First-principles data

1. CInNSi [No. 156]: r2SCAN meta-GGA formation enthalpy -0.2 eV/atom
2. CdIn₂Se₂Te₂ [No. 5]: r2SCAN meta-GGA formation enthalpy -0.6 eV/atom
3. KS₅Tl [No. 8]: DFT (PBEsol) formation enthalpy -0.4 eV/atom
4. Sr5Sb2OTe [P4/mmm]: DFT (PBEsol) formation enthalpy -1.6 eV/atom
5. GaB3N3As [P3m1]: RPA@r2SCAN formation enthalpy -0.2 eV/atom
6. MgTiZnPt [F-43m]: r2SCAN+SOC formation enthalpy -0.6 eV/atom
7. tetragonal S₂Si: DFT-LDA (remark: doubtful: it includes the strain energy of another functional's geometry) formation enthalpy -0.7 eV/atom; vs observed: S2Si (Ibam): formation enthalpy = -250 kJ/mol (298 K, thermochemical tables)
8. Ba2Rh [Fm-3m]: PET-OMat-S (machine-learned potential) formation enthalpy -0.1 eV/atom
9. HgNa₂Te₂ [No. 139]: N12 formation enthalpy -0.5 eV/atom
10. CuMnP₄ [No. 10]: AM05 (remark: doubtful: it includes the strain energy of another functional's geometry) formation enthalpy -0.3 eV/atom
11. Fe₃La₂Si₆Y [No. 12]: DFT-LDA (remark: doubtful: it includes the strain energy of another functional's geometry) formation enthalpy -0.7 eV/atom
12. Cu₄Mo [No. 139]: HSE06 hybrid DFT (remark: doubtful: it includes the strain energy of another functional's geometry) formation enthalpy 0.2 eV/atom
13. AuTa [No. 129]: DFT-LDA formation enthalpy -0.1 eV/atom
14. HfTiSi [I4/mmm]: mBEEF formation enthalpy -0.7 eV/atom
15. Cd₄S₅Sn [No. 139]: rev-vdW-DF2 (remark: doubtful: it includes the strain energy of another functional's geometry) formation enthalpy -0.6 eV/atom
16. F₃HgIn [No. 221]: r2SCAN meta-GGA formation enthalpy -1.6 eV/atom
17. BaLa₂RuY [No. 123]: DFT (PBEsol) formation enthalpy -0.1 eV/atom
18. GaAlNAs [R3m]: DFT (PBEsol) formation enthalpy -0.3 eV/atom
19. Ga₃In₃N₄Sb₂ [No. 156]: r2SCAN meta-GGA formation enthalpy 0.0 eV/atom
20. Hg₃Se₄Sn₂Te [No. 160]: r2SCAN meta-GGA formation enthalpy -0.2 eV/atom
21. Br₃ClSb₄Se₄ [No. 156]: r2SCAN+D3(BJ) formation enthalpy -0.6 eV/atom
22. Ge₂SSe₃ [No. 5]: PET-OMat-S (machine-learned potential) formation enthalpy -0.3 eV/atom
23. Al₂AsIn₂P₃ [No. 115]: r2SCAN meta-GGA formation enthalpy -0.5 eV/atom
24. Sc3Ni2Cd [P4/mmm]: HSE06 hybrid DFT formation enthalpy -0.5 eV/atom
25. AlAsIn₃NP₂ [No. 6]: DFT-LDA formation enthalpy -0.2 eV/atom
26. Ca2Al3 [Fdd2]: PET-OMAD-S (machine-learned potential) formation enthalpy -0.2 eV/atom
27. Hf4GaSnN2 [P-6m2]: MACE-MPA-0 (machine-learned potential) formation enthalpy -1.1 eV/atom
28. Ge₃Y₂Zn [No. 187]: DFT-LDA (remark: doubtful: it includes the strain energy of another functional's geometry) formation enthalpy -0.7 eV/atom
29. LiGaSi [P63/mmc]: mBEEF formation enthalpy 0.0 eV/atom
30. hexagonal BMg₃N₃: WC formation enthalpy -1.0 eV/atom
31. CuGeSn [No. 216]: DFT-LDA formation enthalpy 0.1 eV/atom
32. AgCdHfZr [No. 99]: DFT (PBEsol) formation enthalpy -0.1 eV/atom